We ran PBEsol on Sr2CaSe3 (space group P-3m1) and found that its volume is 28.2 Å³ per atom. We ran r2SCAN on Cs$_2$LiAlF$_6$ (space group P-3m1) and found that its volume is 16.5 Å³ per atom. We ran vdW-DF-C09 on L21 ScCo$_2$Sn (pressurized to 20 GPa) and found that its volume is 13.0 Å³ per atom. Experimentally, ScCo2Sn (Fm-3m) at ambient pressure has a volume of 14.81 Å³/atom (diffraction). We ran PET-OMat-S (machine-learned potential) on Ga$_3$AlN$_4$ (space group R3m) ([11-20] axis strained uniaxially by -0.8%) and found that its volume is 11.4 Å³ per atom. We ran N12 on TiCuB (space group Cmcm) ((001) biaxial strain, ε = -1.5%) and found that its volume is 10.5 Å³ per atom. We ran r2SCAN on TaWTi2C4 (space group R3m) and found that its volume is 10.4 Å³ per atom. We ran HSE06 on Ga3In2P4Sb (space group Cm) and found that its volume is 23.9 Å³ per atom. When ZrTaSnSe6 (space group P3m1) is calculated with vdW-DF-cx, the volume is 23.8 Å³ per atom. We ran MACE-MPA-0 (machine-learned potential) on Pb5C2Ge3 (space group R3m) (at 4 GPa) and found that its volume is 24.6 Å³ per atom. When CdHgZn$_2$Te$_4$ (space group Cm) ([100] axis strained uniaxially by +1%) is calculated with PET-OMat-S (machine-learned potential), the volume is 33.1 Å³ per atom. We ran PBEsol on Zr$_2$PdAg$_3$In$_2$ (space group P-4m2) and found that its volume is 18.4 Å³ per atom. When ZrAlSe (space group P4/nmm) is calculated with r2SCAN+rVV10, the volume is 19.7 Å³ per atom. We ran HSEsol on Zr2Nb2CN (space group P2/m) and found that its volume is 14.7 Å³ per atom. When CrAlGa$_3$ (space group R-3m) is calculated with SCAN, the volume is 17.5 Å³ per atom. When GeSi5N8 (space group F-43m) (-1.6% uniaxial strain along [111]) is calculated with PBEsol, the volume is 8.4 Å³ per atom. We ran PET-OMat-S (machine-learned potential) on CsLaSeTe (space group R3m) and found that its volume is 40.3 Å³ per atom. We ran PBEsol on RuCuAl$_4$ (space group R-3m) and found that its volume is 16.2 Å³ per atom. When LaLuScAg$_3$ (space group I4/mmm) is calculated with HISS, the volume is 23.7 Å³ per atom. We ran PET-OMAD-S (machine-learned potential) on NaSr$_2$LaTe$_4$ (space group P2/m) and found that its volume is 34.6 Å³ per atom. When Sr$_2$AlO$_3$H (space group I4mm) ((110) biaxial strain, ε = +3%) is calculated with r2SCAN+rVV10, the volume is 13.5 Å³ per atom. We ran PBEsol on Na2InSbIBr5 (space group P1) and found that its volume is 33.8 Å³ per atom. We ran PBEsol on BaCd$_2$C$_3$N$_6$ (space group C2/m) and found that its volume is 14.8 Å³ per atom. We ran r2SCAN on PtPb3SeTe3 (space group R3m) and found that its volume is 29.6 Å³ per atom. We ran PBEsol on Zr3PtGa5 (space group P-62m) and found that its volume is 17.0 Å³ per atom.